First-principles data

A (100) film of HfPd2Cu (about 8 Å thick ({110} on the underlying tetragonal axes), with Au for the outermost Cu) was studied in HSE06, where its computed band gap equals 0.00 eV. Sc2BiSbS4 [C2, #5] was studied in r2SCAN, where its energy of formation equals -1.40 eV/atom. A neutral strontium-on-antimony antisite (SrSb) in SrPdSb [P63/mmc, #194] (24-atom simulation cell) was studied in HSE06 (remark: doubtful), where its density of states within about 0.4 eV of the Fermi level equals 0.304 states/eV per atom. Within r2SCAN, zinc substituting for chromium (Zn_Cr) (site 1 of 2) in ScVCr2O6 [R3, #146] (1/8 substitution) is found to have a net spin moment of the cell of 14 μB and a largest spin moment on one atom of 2.539 μB. Within r2SCAN, the (10-10) surface plane of Nb2PdAl3 [P63/mmc, #194] (9.0 Å thick) is found to have a surface energy of 2.16 J/m2. Rb3KH4 [Pm-3m] was studied in r2SCAN+D3(BJ)-ATM, where its computed widest gap near the Fermi level equals 2.982 eV and its computed gap between filled and empty levels equals 2.982 eV. Ga substituting for Al (site 2 of 3) in In2Al3P5 [Cm] (1 in 9) was studied in DD-PBE0, where its computed widest gap near the Fermi level equals 2.032 eV and its computed gap between filled and empty levels equals 2.032 eV. Within HSE06, a neutral Si vacancy (site 3 of 4) in CaY3Si8 [P-4m2] (24-atom cell) is found to have a density of states within about 0.4 eV of the Fermi level of 0.269 states/eV per atom. Within HSE06, arsenic substituting for bismuth (AsBi) (site 2 of 4) in GeBi4S7 [Cm, #8] (1/12 substitution) (remark: doubtful: it includes the strain energy of another functional's geometry) is found to have a substitution energy of 0.53 eV. rock-salt CaO [Fm-3m] was studied in DD-r2SCANH, where its computed band gap equals 6.74 eV. As measured, it has a band gap of 6.9 eV (direct, from optical data). Within r2SCAN, a neutral Sb-on-Au antisite in AuInSb [F-43m] (48-atom cell) is found to have a density of states within about 0.4 eV of the Fermi level of 0.465 states/eV per atom. AlGaBi2V4O16 [P1, #1] was studied in PBE0, where its computed band gap equals 3.84 eV. Within r2SCAN, Zr6Ti12O [R-3m, #166] is found to have a volume of 18.5 Å³/atom. Within HSE06, nickel substituting for palladium (NiPd) in LuPdAs [P31m, #157] (1/9 substitution) is found to have a substitution energy of 0.88 eV. The (001) surface plane of BaPt4B4 [I4/m, #87] (3.5 Å thick) was studied in r2SCAN, where its mean distance to the nearest neighbour equals 2.048 Å, its distance between the film's outermost nuclei equals 2.753 Å and its shortest distance between two atoms equals 1.870 Å. Within MACE-MPA-0 (machine-learned potential), a neutral indium-on-gallium antisite (InGa) in Sc2InGaN4 [R3m, #160] (32-atom host supercell, chemical potentials taken from the elemental phases) is found to have a defect formation energy of 0.80 eV. Within PBEsol, the (010) surface plane of LaZn2GaGe [Imm2, #44] (4.3 Å thick) is found to have a computed band gap of 0.00 eV. The (100) surface of CsKPdH4 [I-4m2] (6.1 Å film) was studied in AM05 (remark: doubtful: it includes the strain energy of another functional's geometry), where its surface energy equals 0.13 J/m2. A 2D sheet of InGa2TeSe2 [Cm, #8] (2L) was studied in rev-vdW-DF2, where its computed smallest direct gap equals 0.869 eV. Within GW (G0W0 from PBEsol), Ba2BiTaO6 [R-3, #148] is found to have a computed widest gap near the Fermi level of 3.488 eV and a computed gap between filled and empty levels of 3.488 eV. Experimentally, Ba2BiTaO6 (R-3) has a band gap of 3.2 eV (film, 40 nm, optical absorption). Ga4Al2N5As [P3m1] was studied in HSE06, where its density of states within about 0.4 eV of the Fermi level equals 0.067 states/eV per atom. Within MACE-MPA-0 (machine-learned potential), mercury substituting for indium (HgIn) (3-fold site) in IrIn3 [Cmcm, #63] (1/18 substitution) is found to have a substitution energy of 0.55 eV. Palladium substituting for aluminum (PdAl) in chalcopyrite copper aluminum sulfide (1/8 substitution) was studied in PBEsol+DMFT, where its largest lasting moment of a d shell in the paramagnet equals 0.085 μB and its largest instantaneous moment of a d shell equals 0.660 μB. Within HSE06, Ta4Cr7Mo [Cmm2] (close pair) (remark: doubtful: it includes the strain energy of another functional's geometry) is found to have an interaction energy of the pair (negative for attraction) of -0.033 eV. The (100) surface plane of Ag2Al [C2/m, #12] (14.8 Å thick) was studied in r2SCAN, where its work function equals 4.17 eV. Within r2SCAN, Sr4RhAg [C2/c, #15] is found to have a computed band gap of 0.00 eV. Within WC, Nb3W2Mo [P4/mmm, #123] is found to have a density of states within about 0.4 eV of the Fermi level of 0.726 states/eV per atom. The neutral carbon vacancy (VC) (site 2 of 3) in Ti5TaC5 [P-1, #2] (33-atom host supercell, chemical potentials taken from the elemental phases) was studied in SevenNet-0 (machine-learned potential), where its defect formation energy equals 1.85 eV. The (100) surface of CdSnZn2Te4 [C2/m] (20.5 Å film) was studied in optPBE-vdW (remark: doubtful: it includes the strain energy of another functional's geometry), where its surface energy equals 0.33 J/m2. The neutral germanium vacancy (VGe) (site 7 of 9) in Ge9Si2C [P3m1, #156] (48-atom host supercell, chemical potentials taken from the elemental phases) was studied in r2SCAN+rVV10 (remark: doubtful: it includes the strain energy of another functional's geometry), where its defect formation energy equals 2.17 eV. Ruthenium substituting for indium (RuIn) (site 2 of 2) in Ti2In5 [P4/mbm, #127] (1/20 substitution) was studied in PBEsol, where its lattice constant a equals 9.878 Å, its lattice constant c equals 2.958 Å, its mean distance from the doped site to its 10 nearest neighbours equals 2.891 Å and its change in volume per atom equals -1.421 %. Within r2SCAN+D4, Cd2HgO3 [R-3m, #166] is found to have a volume of 14.9 Å³/atom.